{"formula": "cubic VTaSiO7 (100) surface", "sg": "No. 198", "xc": "the study of adsorption in HSE06 (starting from r²SCAN's structures)", "H adsorption energy (HSE06) [eV]": -2.67}
{"formula": "rhombohedral ErTlTe2", "sg": "No. 166", "xc": "r²SCAN+rVV10", "remark": "4f moments left out", "net magnetization [μ_B/atom]": 0.00}
{"formula": "tetragonal WCu2Te4 (001) surface", "sg": "No. 121", "xc": "r²SCAN+rVV10", "ionization energy [eV]": 4.78}
{"formula": "ZnP2", "sg": "Pna21", "measured": "ZnP2 (P43212): bulk modulus 62.91 GPa (listed as experimental)", "xc": "DFT (r2SCAN)", "B_0 [GPa]": 77}
{"formula": "CoTiTaO6", "sg": "Cmm2", "case": "(100) surface, on: cation", "xc": "r²SCAN+U", "adsorption energy for H2O bound to a cationic metal or metalloid centre [eV]": -0.97, "adsorption energy for NH3 bound to a cationic metal or metalloid centre [eV]": -1.52, "H2O adsorption energy minus NH3 adsorption energy on a metal/metalloid cation [eV]": 0.55}
{"formula": "rhombohedral Bi7Se11", "sg": "No. 166", "xc": "r²SCAN+rVV10", "volume per atom [Å3/atom]": 29.0}
{"formula": "orthorhombic Al2CdAgLiS5", "sg": "No. 21", "xc": "r²SCAN+rVV10", "B_0 [GPa]": 59}
{"formula": "rhombohedral Rb8Cs6Si4Te3F24", "sg": "No. 166", "xc": "DFT (r2SCAN)", "B_0 [GPa]": 16}
{"formula": "rhombohedral Sn5Ni4Ba9O27", "sg": "No. 166", "xc": "DFT (r2SCAN)", "calculated VBM–CBM gap [eV]": 1.98}
{"formula": "cubic Pb4Au3CoY4", "sg": "No. 215", "xc": "DFT (r2SCAN)", "shear modulus μ [GPa]": 38, "Young modulus [GPa]": 98}
{"formula": "trigonal SrBaSF2", "sg": "No. 156", "xc": "DFT (r2SCAN)", "net magnetization [μ_B/atom]": 0.00}
{"formula": "hexagonal HfSc2CO2 (10-10) surface", "sg": "No. 194", "xc": "DFT (r2SCAN)", "work function [eV]": 3.07}